optB88-vdW run on rock-salt SnAs (remark: without LO-TO splitting) finished: highest optical phonon frequency at Γ = 46 cm^-1
SevenNet-l3i5 (machine-learned potential) run on hcp Mg [P63/mmc], +1% biaxial strain in the (0001) plane (remark: without LO-TO splitting) finished: highest optical phonon frequency at Γ = 220 cm^-1 [experiment: unstrained Mg (hcp, P63/mmc): highest zone-centre phonon = 7.23 THz, or 241 cm⁻¹ (290 K, Γ3+ mode, from force-constant fit to measured phonon data)]
GGA-PBEsol run on B₂PSb [P4̄m2], under 8 GPa pressure (remark: without LO-TO splitting) finished: highest optical phonon frequency at Γ = 741 cm^-1
MACE-MPA-0 (machine-learned potential) run on RuAgCu₂ [I4̄m2] (remark: without LO-TO splitting) finished: highest optical phonon frequency at Γ = 214 cm^-1
GGA-PBE run on rock-salt NbC [Fm3̄m], under 2.5 GPa pressure (remark: without LO-TO splitting) finished: highest optical phonon frequency at Γ = 519 cm^-1 [experiment: NbC (Fm-3m) at ambient pressure: zone-centre TO phonon = 567 cm⁻¹ (zone-centre optical mode, TO and LO not distinguished)]
GGA-PBEsol run on GaAl₂AsSb₂ [Cm] (remark: without LO-TO splitting) finished: highest optical phonon frequency at Γ = 340 cm^-1
PET-OMAD-S+D3(BJ) (machine-learned potential) run on GaAlSb2 [P-4m2], at 6 GPa (remark: without LO-TO splitting) finished: highest optical phonon frequency at Γ = 371 cm^-1
GGA-PBEsol run on rock-salt CsBr [Fm3̄m] (remark: without LO-TO splitting) finished: highest optical phonon frequency at Γ = 72 cm^-1 [experiment: CsBr (Pm-3m): highest zone-centre phonon = 76.39 cm⁻¹ (measured phonon dispersion)]
PBE+D3(BJ) run on NaPb3 [Pm-3m] (remark: without LO-TO splitting) finished: highest optical phonon frequency at Γ = 147 cm^-1
GGA-PBEsol run on ScAlN2 [P3m1], +1.6% biaxial strain in the (0001) plane (remark: without LO-TO splitting) finished: highest optical phonon frequency at Γ = 642 cm^-1
r²SCAN run on TiWRuAl [F4̄3m] (remark: without LO-TO splitting) finished: highest optical phonon frequency at Γ = 334 cm^-1
GGA-PBEsol run on 3C-SiC [F-43m], -2.4% uniaxial strain along [110] (remark: without LO-TO splitting) finished: highest optical phonon frequency at Γ = 811 cm^-1 [experiment: unstrained SiC (3C (zinc blende), F-43m): highest zone-centre phonon = 797.5 cm⁻¹ (292 K, FTIR reflectance)]
GGA-PBEsol run on ordered Hg₀.₅Mg₀.₅Se [R3m] (remark: without LO-TO splitting) finished: highest optical phonon frequency at Γ = 270 cm^-1
GGA-PBEsol run on Al₂BAs₃ [P3m1] (remark: without LO-TO splitting) finished: highest optical phonon frequency at Γ = 629 cm^-1
GGA-PBEsol run on rocksaline MgMoN₂, biaxially strained by +2% in the (0001) plane (remark: without LO-TO splitting) finished: highest optical phonon frequency at Γ = 757 cm^-1
r²SCAN run on Pd₂CuIn [P3m1] (remark: without LO-TO splitting) finished: highest optical phonon frequency at Γ = 228 cm^-1